Within GGA-PBE, Cᵢ⁰ in Fe in I4/mmm, #139 (32-atom cell) is found to have a density of states within about 0.4 eV of the Fermi level of 1.224 states/eV per atom, a spin polarisation near the Fermi level of 4.17 %, a net spin moment of the cell of 3.24 μB and a largest spin moment on one atom of 1.786 μB. Within LAK, indium aluminum tin phosphide (InAlSn₄P₂) in P6̄m2, #187 is found to have a density of states within about 0.4 eV of the Fermi level of 0.398 states/eV per atom. ferroelectric orthorhombic ZrO₂ was studied in GGA-PBE, where its theoretical smallest direct gap equals 3.964 eV. When ZrO2 (monoclinic, P21/c) is measured, the smallest direct gap is 5.3 eV (electron energy loss spectroscopy). Within SevenNet-l3i5 (machine-learned potential), V_Cu⁰ in 2H-GaCuO₂ in P6₃/mmc, #194 (32-atom cell, from the pure elements) is found to have a defect formation energy of 0.69 eV. hafnium zirconium selenide (Hf₂ZrSe₆) in P3̄1m, #162 was studied in HSE06@PBE, where its theoretical smallest direct gap equals 2.065 eV. Within GGA-PBEsol, a (010) slab of scandium indium aluminum nitride (Sc₂In₃AlN₆) in C2/m, #12 (14.4 Å film) is found to have an ionization energy of 3.91 eV. The (100) surface of YFe2Si2 in I4/mmm (3.9 Å film) was studied in GGA-PBEsol (remark: doubtful), where its surface energy equals 2.43 J/m2. Within GGA-PBEsol, La_Ce⁰ in CeLaSb₂Te₂ in P4mm, #99 (24-atom cell) is found to have a mean outward shift of the defect site's first shell of neighbours of 0.040 Å and a largest shift of a host atom of 0.054 Å. indium lead telluride (InPb₄Te₅) in I4/mmm, #139 was studied in GGA-PBEsol, where its lattice constant a equals 4.517 Å, its lattice constant c equals 32.05 Å, its density equals 8.033 g/cm³, its mean distance to the nearest neighbour equals 3.178 Å and its shortest distance between two atoms equals 3.141 Å. Al in C2/m, #12 was studied in vdW-DF-C09, where its density of states within about 0.4 eV of the Fermi level equals 0.406 states/eV per atom. V_As⁰ (next to 3 Al and 1 Ga) in Ga₅AlN₄As₂ in P3m1, #156 (36-atom cell) was studied in r²SCAN, where its theoretical gap between filled and empty levels equals 0.000 eV. Within r²SCAN+D3(BJ), rhombohedral Bi₂Te₃ in R3̄m, #166 is found to have a lattice constant a of 4.395 Å, a lattice constant c of 31.34 Å, a density of 7.611 g/cm³, a mean distance to the nearest neighbour of 3.100 Å and a mean spacing of the layers of 10.45 Å. Experiment gives it a = 4.38, c = 30.6 Å (tellurobismuthite, natural mineral, trace Se, X-ray powder diffraction) and a density of 7.859 g/cm³ (hexagonal, 298 K). Within DFT-LDA, a (001) film of TiSi2 (about 11 Å thick, with Ta for the outermost Ti) is found to have a theoretical band gap of 0.00 eV. alpha-NaS in P-62m was studied in optB88-vdW, where its theoretical band gap equals 0.87 eV. Within GGA-PBE, intermetallic MgEu in Pm3̄m, #221 (remark: doubtful) is found to have a density of states within about 0.2 eV of the Fermi level of 1.630 states/eV per atom and a spin polarisation near the Fermi level of 56.67 %. N_C in CaC₂-II in C2/c, #15 (1 in 16) was studied in r²SCAN, where its substitution energy equals -1.26 eV.